Computed values

Q: What does r2SCAN+rVV10 give for ZnScInSe$_{4}$ (C2/c, monoclinic)?
A: The calculated band gap is 1.48 eV.

Task: estimate the r²SCAN result for NbPdZn$_{2}$ (C2/m, monoclinic).
Answer: density 9.13 g/cm³, energy above competing phases 97 meV/atom, cohesive energy 3.67 eV/atom and states at Fermi level 0.39 per eV per atom

Q: What does diffusion Monte Carlo on cohesion (with LDA's fixed nodes) give for P$_{2}$SI$_{4}$ (Fdd2, orthorhombic)?
A: The cohesive energy by diffusion Monte Carlo is 2.19 eV per atom.

Q: What does r²SCAN give for titania (P4$_{2}$/n, tetragonal)?
A: The volume is 14.2 Å³/atom.
When TiO2 (P42/mnm) is measured, the volume is 10.41 Å³/atom (diffraction).

Task: estimate the r²SCAN result for Hf$_{2}$PtSi$_{2}$ (P2$_{1}$/m, monoclinic) (spin-paired calculation).
Answer: volume 16.5 Å³/atom

Q: What does r²SCAN give for niobium digermanide (Fddd, orthorhombic)?
A: The density is 8.08 g/cm³, the cohesive energy is 5.02 eV/atom and the states at Fermi level is 0.334 per eV per atom.
Measurements on NbGe2 (CrSi2 type, P6222) find a density of 8.295 g/cm³ (X-ray density).

Q: What does the RPA on formation and cohesion (on r2SCAN's orbitals) give for copper(I) orthovanadate (I$\bar{4}$2m, tetragonal)?
A: The formation energy by the RPA is -1.27 eV per atom.

Task: estimate the r2SCAN+rVV10 result for SnAs$_{2}$O$_{5}$ (C2/c, monoclinic).
Answer: net moment 0.00 μB/atom

Task: estimate the r²SCAN result for HgZn2Se2I2 (Fmm2).
Answer: energy of formation -0.58 eV/atom

Task: estimate the r²SCAN result for NiPd$_{8}$Be$_{7}$ (Pm$\bar{3}$m, cubic).
Answer: energy of formation -0.49 eV/atom

Task: estimate the r2SCAN+U result for CuCd$_{4}$O$_{5}$ (P$\bar{1}$, triclinic).
Answer: bulk modulus 137 GPa

Task: estimate the r²SCAN result for Cs(O$_{2}$)$_{2}$Cl (Cm, monoclinic).
Answer: largest atomic moment 0.57 μB, magnetisation 0.00 T and lead of parallel spins over the best other order -2 meV per magnetic atom